First-principles data

Crystal & Space group & System & Theory & Result & measured \\
\hline
InGaAl5P7 & R3m, #160 & under biaxial strain of +1% in the (0001) plane & r2SCAN & calculated band gap 1.53 eV & - \\
Li2CuBiS4 & I-42m & - & HSE06 & calculated band gap 0.57 eV & - \\
Sr$_{3}$Al$_{2}$Ge$_{2}$ & Immm & -0.75% biaxial strain in the (100) plane & PET-OMAD-S (machine-learned potential) & volume 27.2 Å³ per atom & - \\
TiAu$_{4}$ & Pnma & -0.75% biaxial strain in the (001) plane & r2SCAN & lattice constant a 4.943 Å; lattice constant b 4.780 Å; lattice constant c 14.27 Å; density 16.46 g/cm³; mean distance to the nearest neighbour 2.789 Å; shortest distance from Au to its first shell of neighbours 2.752 Å & - \\
Mo$_{3}$WTi$_{2}$C$_{6}$ & P$\bar{3}$m1 & - & r²SCAN+SOC & calculated band gap 0.00 eV & - \\
CdSn$_{3}$O$_{4}$ & P4mm & on the lattice of MgSn3O4 & r²SCAN+rVV10 & mean distance to the nearest neighbour 2.197 Å; mean distance from the Cd site to its 4 nearest neighbours 2.222 Å & - \\
Se & C2/m & - & r²SCAN+D3(BJ) & volume 27.3 Å³ per atom & Se (P21/c): volume = 30.13 Å³/atom (diffraction) \\
InGa$_{4}$As$_{3}$P$_{2}$ & R3m & - & PBEsol & formation energy -0.29 eV per atom & - \\
Ti$_{3}$Cu$_{5}$ & P4/mmm & - & SevenNet-l3i5 (machine-learned potential) & volume 13.8 Å³ per atom & - \\
TaSTe & F$\bar{4}$3m & on the lattice of HfSTe & HSE06 & density of states within about 0.4 eV of the Fermi level 0.515 states/eV per atom; elastic constant C11 -34.53 GPa; elastic constant C12 54.86 GPa; elastic constant C44 -371.6 GPa & - \\
NiFe$_{3}$O$_{6}$ & Cmmm & -4.5% uniaxial strain along [001] & PBEsol+SOC & density of states within about 0.2 eV of the Fermi level 0.763 states/eV per atom; largest spin moment on one atom 2.997 μB; largest orbital moment on one atom, in size 0.077 μB & - \\
Lu$_{2}$IrCo & P4/mmm & at 10 GPa & HSE06 & net magnetic moment 0.15 μB per atom & - \\